GGA-PBEsol gives SnGe$_{2}$S$_{3}$ (space group P3m1) an elastic modulus C$_{44}$ of 42.66 GPa, a longitudinal wave speed c$_{L}$ in a polycrystal of 4.401 km s⁻¹, a transverse wave speed c$_{T}$ in a polycrystalline solid of 2.547 km s⁻¹ and an elastic Debye temperature θ$_{D}$ of 307.0 K.
GGA-PBE predicts that GaAlN2 (space group Pm) has a frequency of the lowest Γ-point optical mode (negative values denote imaginary frequencies) of 117.1 1/cm, an ε$_{∞}$ (isotropic average) of 5.157 and an orientationally averaged refractive index in the long-wavelength limit of 2.271. As measured, Al0.5Ga0.5N (alloy, P63mc) has an electronic permittivity of 4.4 (film, in the basal plane, infrared ellipsometry).
r²SCAN predicts that copper diiodide (CuI$_{2}$) (space group P4/mmm) (remark: doubtful) has an average DOS within approximately ±0.2 eV of the Fermi level of 0.509 states/eV per atom.
SevenNet-0 (machine-learned potential) predicts that cesium thallium bromide (CsTlBr$_{3}$) (space group Pm-3m) has an isotropic shear modulus μ (Hill approximation) of 7.11 GPa, an aggregate Young's modulus Y (VRH) of 18.76 GPa, an elastic modulus C$_{11}$ of 34.35 GPa, an elastic modulus C$_{12}$ of 8.73 GPa, an elastic modulus C$_{44}$ of 4.69 GPa and a VRH Poisson's ratio of 0.319.
GGA-PBEsol gives rock-salt zirconium(III) nitride a ρ of 7.413 g/cm3, a nearest-neighbor distance averaged over all atoms of 2.276 angstrom, a lattice parameter a of 4.551 angstrom and a mean distance between the zirconium site and the 6 closest atoms of 2.276 angstrom. Experimentally, it has a density of 7.09 g/cm³ (fcc) and a = 4.577 Å (fcc).
GGA-PBEsol gives WN (space group P63mc) (-1% uniaxial strain along [0001]) a ⟨ε$_{⊥}$⟩ of 0.369 %.
PET-OMat-S+D3(BJ) (machine-learned potential) gives vanadium cobalt silicide (VCoSi) (space group F-43m) (+3% [001] uniaxial strain) an E$_{strained}$ − E$_{unstrained}$ of 8.467 meV per atom and a σ$_{uniaxial}$ (tensile > 0) of 7.121 GPa.
B3LYP predicts that w-BN (space group P63mc) (at 4 GPa) has a calculated direct gap E$_{g}$,dir of 10.45 eV. In experiments on BN (hexagonal (h-BN), P63/mmc), the smallest direct gap is 6.4 eV (film, 300 K, photocurrent spectroscopy).
SevenNet-l3i5 (machine-learned potential) predicts that CaLi2ZrS4 (space group Pc) has a frequency of the lowest Γ-point optical mode (negative values denote imaginary frequencies) of 64.09 1/cm.
r²SCAN gives ordered SnS$_{0.25}$Se$_{1.75}$ (space group C2) a formation energy per atom of -0.39 eV per atom.
SevenNet-0 (machine-learned potential) predicts that magnesium cobalt oxide (MgCo$_{3}$O$_{4}$) (space group Cm) has a frequency of the lowest Γ-point optical mode (negative values denote imaginary frequencies) of 88.68 1/cm.
CHGNet 0.3.0 (machine-learned potential) gives NaMgHBr$_{2}$ (space group Pmmm) (pressure: 1 GPa) a V/N of 21.6 Å^3/atom.